compound  space group  theory  remark  result  observed
W$_2$Pd$_{12}$InGa intermetallic  No. 139  PET-OMat-S (machine-learned potential)  -  shear modulus (Hill average) 70.17 GPa; Young's modulus (Hill average) 184.9 GPa; highest zone-centre vibration of the computed cell 222.6 cm⁻¹; energy of mixing from WPd6In and WPd6Ga in the P4/mmm structure 3.153 meV/atom; Poisson's ratio (Hill average) 0.318; longitudinal speed of sound in a polycrystal 4.630 km/s  -
VFe$_2$Pt$_2$ intermetallic  No. 12  SevenNet-l3i5 (machine-learned potential)  doubtful: it relaxed to a cell whose proportions differ from the given one's by over 8%  shear modulus (Hill average) 49.14 GPa; Young's modulus (Hill average) 136.8 GPa; Poisson's ratio (Hill average) 0.393; longitudinal speed of sound in a polycrystal 4.465 km/s; transverse speed of sound in a polycrystal 1.878 km/s; elastic Debye temperature 267.7 K  -
Cr$_{12}$Ga$_2$Sn intermetallic  No. 87  MACE-MPA-0 (machine-learned potential)  -  shear modulus (Hill average) 95.35 GPa; Young's modulus (Hill average) 239.9 GPa; elastic constant C11 276.2 GPa; elastic constant C12 100.5 GPa; elastic constant C13 109.9 GPa; elastic constant C33 296.4 GPa  -
mercuric selenide (HgSe)  No. 36  r2SCAN meta-GGA  -  shear modulus (Hill average) 13.27 GPa; Young's modulus (Hill average) 36.56 GPa; Poisson's ratio (Hill average) 0.378; longitudinal speed of sound in a polycrystal 2.932 km/s; transverse speed of sound in a polycrystal 1.301 km/s; elastic Debye temperature 141.3 K  HgSe (F-43m): shear modulus = 14.8 GPa (isotropic average of measured elastic constants), Poisson's ratio = 0.361 (isotropic average of measured elastic constants); HgSe (zincblende, F-43m): Debye temperature = 151 K (from elastic constants, low-temperature limit)
lutetium copper cobalt phosphide (LuCuCoP$_2$)  No. 119  MACE-MPA-0 (machine-learned potential)  -  shear modulus (Hill average) 66.82 GPa; Young's modulus (Hill average) 174.3 GPa; elastic constant C11 249.3 GPa; elastic constant C12 91.23 GPa; elastic constant C13 107.0 GPa; elastic constant C33 223.8 GPa  -
W$_3$Mo$_2$Ni intermetallic  No. 38  EAM (force field)  -  shear modulus (Hill average) 121.7 GPa; Young's modulus (Hill average) 313.3 GPa; Poisson's ratio (Hill average) 0.287; longitudinal speed of sound in a polycrystal 5.309 km/s; transverse speed of sound in a polycrystal 2.900 km/s; elastic Debye temperature 387.5 K  -
Ti$_2$CoNi$_3$Al$_{10}$ intermetallic  No. 38  EAM (force field)  doubtful: it relaxed to a cell whose proportions differ from the given one's by over 8%  shear modulus (Hill average) 32.55 GPa; Young's modulus (Hill average) 84.94 GPa; highest zone-centre vibration of the computed cell 320.6 cm⁻¹; energy of mixing from TiNi2Al5 and TiCo2Al5 in the I4/mmm structure 0.185 meV/atom; Poisson's ratio (Hill average) 0.305; longitudinal speed of sound in a polycrystal 5.371 km/s  -
Co$_2$SrGeP  No. 107  PET-OMat-S (machine-learned potential)  -  shear modulus (Hill average) 38.47 GPa; Young's modulus (Hill average) 97.97 GPa; elastic constant C11 156.2 GPa; elastic constant C12 40.48 GPa; elastic constant C13 60.46 GPa; elastic constant C33 67.05 GPa  -
InAgCu6Ni4Sn4  C2/m  PET-OMat-S (machine-learned potential)  -  shear modulus (Hill average) 28.71 GPa; Young's modulus (Hill average) 78.35 GPa; highest zone-centre vibration of the computed cell 225.8 cm⁻¹; Poisson's ratio (Hill average) 0.365; longitudinal speed of sound in a polycrystal 3.886 km/s; transverse speed of sound in a polycrystal 1.794 km/s  -
RhCu$_4$Al$_5$ intermetallic  No. 83  PET-MAD-S 1.6 (machine-learned potential)  -  shear modulus (Hill average) 50.87 GPa; Young's modulus (Hill average) 135.0 GPa; elastic constant C11 207.4 GPa; elastic constant C12 62.01 GPa; elastic constant C13 118.7 GPa; elastic constant C33 154.5 GPa  -
Al$_7$GaP$_7$As  No. 8  GFN1-xTB (tight binding)  -  shear modulus (Hill average) 36.92 GPa; Young's modulus (Hill average) 94.00 GPa; Poisson's ratio (Hill average) 0.273; Vickers hardness (empirical estimate) 5.576 GPa  -
Al2InGaTe2Se2  Pm  PET-MAD-S 1.6+D3(BJ) (machine-learned potential)  -  shear modulus (Hill average) 16.35 GPa; Young's modulus (Hill average) 40.82 GPa; highest zone-centre vibration of the computed cell 382.0 cm⁻¹; energy of mixing from In3GaTe2Se2 and Al3GaTe2Se2 in the R3m structure -6.456 meV/atom; Poisson's ratio (Hill average) 0.248  -
Al$_2$GaB$_2$N$_5$  No. 44  PET-MAD-S 1.6 (machine-learned potential)  -  shear modulus (Hill average) 168.3 GPa; Young's modulus (Hill average) 413.2 GPa; Poisson's ratio (Hill average) 0.228; Vickers hardness (empirical estimate) 25.41 GPa; longitudinal speed of sound in a polycrystal 10.70 km/s; transverse speed of sound in a polycrystal 6.353 km/s  -
MgZnIn2Si2N6  P1  GGA-PBEsol  -  shear modulus (Hill average) 85.48 GPa; Young's modulus (Hill average) 219.5 GPa; highest zone-centre vibration of the computed cell 871.5 cm⁻¹; energy of mixing from ZnInSiN3 and MgInSiN3 in the Cc structure 0.528 meV/atom; Poisson's ratio (Hill average) 0.284; longitudinal speed of sound in a polycrystal 7.295 km/s  -
Pb$_4$Sr$_4$S$_4$TeSe$_3$  No. 160  MACE-MPA-0 (machine-learned potential)  -  shear modulus (Hill average) 24.59 GPa; Young's modulus (Hill average) 61.56 GPa; elastic constant C11 72.69 GPa; elastic constant C12 22.13 GPa; elastic constant C13 29.05 GPa; elastic constant C33 66.13 GPa  -
Ag$_2$Li$_4$NaKI$_8$  No. 8  PET-MAD-S 1.6 (machine-learned potential)  -  shear modulus (Hill average) 2.76 GPa; Young's modulus (Hill average) 7.79 GPa; highest zone-centre vibration of the computed cell 313.5 cm⁻¹; Poisson's ratio (Hill average) 0.409; longitudinal speed of sound in a polycrystal 2.198 km/s; transverse speed of sound in a polycrystal 0.864 km/s  -